{"formula": "Ca₂AsI", "sg": "R3̄m", "xc": "HSE06+D3", "computed smallest direct gap [eV]": 2.46, "density [g/cm3]": 4.02, "signed distance to the hull of all other phases (positive above) [meV per atom]": -25}
{"formula": "rock-salt BaTe", "sg": "Fm3̄m", "xc": "r2SCAN+rVV10", "computed smallest direct gap [eV]": 2.27}
{"formula": "LiCuSn₄Te₅", "sg": "I4̄", "xc": "HSE06", "computed smallest direct gap [eV]": 0.64}
{"formula": "Sr₃Sc₂O₅Te", "sg": "P4/mmm", "xc": "r2SCAN+rVV10", "computed smallest direct gap [eV]": 2.93}
{"formula": "Sr₂O(CN₂)", "sg": "R3̄m", "xc": "HSE06", "computed smallest direct gap [eV]": 5.06}
{"formula": "AgSbS₂", "sg": "Fd3̄m", "xc": "HSE06", "computed smallest direct gap [eV]": 1.76, "experiment": "AgSbS2 (miargyrite, monoclinic, Cc): band gap = 1.72 eV (powder, diffuse reflectance spectroscopy)"}
{"formula": "Bi₂TeO₆", "sg": "Cmce", "xc": "HSE06", "computed smallest direct gap [eV]": 2.91, "computed SOC-corrected band gap [eV]": 2.86}
{"formula": "Hf₃Se₂S₇", "sg": "P1̄", "xc": "HSE06+D3", "computed smallest direct gap [eV]": 1.53, "computed SOC-corrected band gap [eV]": 1.35, "density [g/cm3]": 6.31, "signed distance to the hull of all other phases (positive above) [meV per atom]": 3}
{"formula": "BaNH", "sg": "R3m", "xc": "HSE06", "computed smallest direct gap [eV]": 2.47}
{"formula": "CoPS", "sg": "Pca21", "xc": "HSE06", "computed smallest direct gap [eV]": 2.55}
{"formula": "Sr₃SnTe₄", "sg": "Fmm2", "xc": "r2SCAN+rVV10", "computed smallest direct gap [eV]": 1.45}
{"formula": "Mg₂PI", "sg": "R3̄m", "xc": "HSE06", "computed smallest direct gap [eV]": 3.48}